First-principles data

We ran rev-vdW-DF2 on Zn₂Al₅ in C2/m and found that its density of states within about 0.2 eV of the Fermi level is 0.379 states/eV per atom.
When NiCo₂SiGe in P6̄m2 (with +1.5% equibiaxial strain parallel to (0001) in the ordered crystal's frame) is calculated with GGA-PBE, the lattice constant a is 3.846 Å and the lattice constant c is 4.938 Å.
When Mg0.5Zn0.5O (alloy) is measured, the band gap is 4.5 eV (film, metastable solid solution). When ordered Mg₀.₅Zn₀.₅O in P4/mmm is calculated with HSE06@PBE, the calculated band gap is 3.5 eV.
We ran DFT-LDA on an Al substitutional on Ga in theta-CuGa₂ (25% Al substitution) and found that its density of states within about 0.4 eV of the Fermi level is 0.244 states/eV per atom.
When a 2D form of CdCl₂ in P4̄m2 (layer count 3) is calculated with r2SCAN+rVV10, the hole mass (harmonic mean over directions) is 1.226 m_e.
When SrHfTaNbO₈ in Cm is calculated with SevenNet-0+D3(BJ) (machine-learned potential), the elastic Debye temperature is 299.3 K.
When a Ge substitutional on Ga in calcite-type GaBO₃ (substituted fraction x = 1/8) is calculated with GGA-PBEsol, the net spin moment of the cell is 1 μB and the largest spin moment on one atom is 0.238 μB.
When a Ga substitutional on Li in LiAg₂ in P3̄m1 (substituted fraction x = 1/9) is calculated with GGA-PBE, the substitution energy is -0.2 eV.
When a neutral Ta-on-Mo antisite in TaMoS4 in P-6m2 (24-atom cell, from the pure elements) is calculated with PBE+D3(BJ), the formation energy is -0.5 eV.
When Mn₂FeO₆ in Cmce is calculated with PBE+D3(BJ) (remark: not the ground state), the formation energy is -1.5 eV/atom.
When the (110) Ge₂N₂O surface in Cmc2₁ (film 14.8 angstroms in thickness) is calculated with PBE0@PBE, the calculated smallest direct gap is 4.475 eV.
When the (100) rutile SnO₂ surface in P4₂/mnm (film 11.9 angstroms in thickness) is calculated with GGA-PBEsol, the mean distance to the nearest neighbour is 2.045 Å, the distance between the film's outermost nuclei is 11.70 Å and the shortest distance between two atoms is 2.012 Å.
We ran MACE-MPA-0 (machine-learned potential) on the (001) CoCuTe₄ surface in P2₁/c (film 12.7 angstroms in thickness) and found that its surface energy is 0.3 J/m2.
When Sr3Zr2RuO9 in P-3m1 is calculated with GGA-PBEsol, the elastic constant C13 is 127.7 GPa, the elastic constant C33 is 262.8 GPa, the elastic constant C44 is 111.0 GPa, the highest zone-centre vibration of the computed cell is 835.7 cm⁻¹, the largest spin moment on one atom is 1.054 μB and the Poisson's ratio (Hill average) is 0.284.
We ran GGA-PBE on a Co substitutional on Al (site 4 of 4) in InAl₂N₃ in Cm (substituted fraction x = 1/12) and found that its net spin moment of the cell is 4 μB and its largest spin moment on one atom is 2.669 μB.
When ScGaO₃ in Pnma is calculated with r²SCAN, the formation energy is -3.0 eV/atom.
When a neutral Nb vacancy in 2H-NbS₂ (24-atom supercell) is calculated with rSCAN, the density of states within about 0.4 eV of the Fermi level is 0.600 states/eV per atom.
When CaPbGe in F-43m is calculated with GGA-PBE, the lattice constant a is 7.194 Å, the density is 5.708 g/cm³, the mean distance to the nearest neighbour is 3.115 Å and the mean distance from Pb to its 4 nearest neighbours is 3.115 Å.
In the lab, MoS2 (P63/mmc) shows an electron affinity of 4 eV. We ran DFT-LDA on a 2D form of 3R-MoS₂ in R3m (1 layer thick) and found that its electron affinity is 4.4 eV.
We ran GGA-PBE on TaTiRu₂ in Pmma and found that its density of states within about 0.2 eV of the Fermi level is 0.663 states/eV per atom.
We ran PBE0@PBE on a neutral Te vacancy in Pb3Se2Te in Immm (30-atom cell) and found that its calculated gap between filled and empty levels is 1.117 eV.
We ran r²SCAN on the (112̄0) TaP surface in P6̄m2 (film 11.6 angstroms in thickness) and found that its density of states within about 0.2 eV of the Fermi level is 0.353 states/eV per atom.
As measured, Ni2P (P-62m) has a volume of 11.17 Å³/atom (diffraction). We ran PW91 on Ni₂P in P6̄2m and found that its volume is 11 Å³/atom.
We ran PBE0@PBE on the (112̄0) wurtzite AlP surface (film 3.9 angstroms in thickness) and found that its ionization energy is 6.9 eV.
We ran rev-vdW-DF2 on a Br substitutional on Se in ordered W₀.₂₅Mo₀.₇₅Se₀.₅Te₁.₅ in P6̄m2 (substituted fraction x = 1/6) and found that its substitution energy is 0.7 eV.
We ran DFT-LDA on Ag4SeTe in Pc (remark: doubtful: the gap is so narrow that the bands may be crossed or inverted) and found that its calculated band gap is 0.1 eV.
When a neutral Ag antisite on the Sr site in SrAg₂Ge₂ in I4/mmm (25-atom supercell) is calculated with r²SCAN, the density of states within about 0.4 eV of the Fermi level is 0.344 states/eV per atom.
When the (010) ordered Sc₀.₇₅Al₀.₂₅N surface in C2/m (film 6.2 angstroms in thickness) is calculated with GGA-PBEsol, the ionization energy is 3.5 eV.
When Ca8P2SbAsI4 in P-1 is calculated with GGA-PBE, the formation energy is -1.4 eV/atom.
When a sheet of Sn2GeS2Se4 in Cm (2 layers) is calculated with DFT-LDA, the calculated band gap is 0.2 eV.
We ran MACE-MPA-0 (machine-learned potential) on a neutral O vacancy (site 3 of 3) in GeSi₂O₆ in C2 (36 atoms per supercell, pure elements as reference) and found that its formation energy is 5.9 eV.
We ran r²SCAN on a neutral Ge vacancy (4-fold site) in ordered Ge₂.₅Si₀.₅N₄ in F4̄3m (28 atoms per supercell, pure elements as reference) (remark: doubtful: it includes the strain energy of another functional's geometry) and found that its formation energy is 8.9 eV.